Calculated properties

When CaScNi₂Al₄(010) (space group Amm2) (10.0 Å thick film) is calculated with GGA-PBEsol, the E_surf is 1.64 J/m².

When TaCo₄Al₅(110) (space group P4/mmm) (6.0 Å thick film) is calculated with HSE (remark: doubtful: it includes the strain energy of another functional's geometry), the E_surf is 2.50 J/m².

We ran r2SCAN-L on Ti2NbCN2 (space group I4/mmm) (remark: doubtful: it includes the strain energy of another functional's geometry) and found that its E_f is -1.43 eV/atom.

We ran r²SCAN on SrCa₃Cu₄(11-20) (space group P3m1) (4.2 Å thick film) (remark: doubtful) and found that its mean density of states in a window of roughly ±0.2 eV centred on EF is 0.471 states/eV per atom.

When manganese aluminum (MnAl) (space group Pm-3m) is calculated with HISS, the mean density of states in a window of roughly ±0.4 eV centred on EF is 0.294 states/eV per atom, the spin polarisation of the electronic states near the Fermi level is -52.42 % and the largest atomic spin magnetic moment is 4.038 μ_B. Experiment gives MnAl (τ, P4/mmm) an ordered moment of 1.94 μB (for Mn).

We ran MS1 on the (110) surface of ScHfCo2 (space group P4/mmm) (8.8 Å film) and found that its mean density of states in a window of roughly ±0.2 eV centred on EF is 0.566 states/eV per atom, its spin polarisation of the electronic states near the Fermi level is 4.15 % and its largest atomic spin magnetic moment is 1.358 μ_B.

When HfPdNiAl(11-20) (space group P6₃mc) (10.4 Å thick film) is calculated with PET-OMat-S (machine-learned potential), the E_surf is 1.79 J/m².

When a mercury-for-gold substitution in B2 cesium auride (site fraction 1/16) is calculated with AM05, the calculated maximum gap around the Fermi energy is 0.993 eV and the calculated gap between the highest occupied and lowest unoccupied levels is 0.000 eV. In the lab, undoped CsAu (Pm-3m) shows a band gap of 2.5 eV.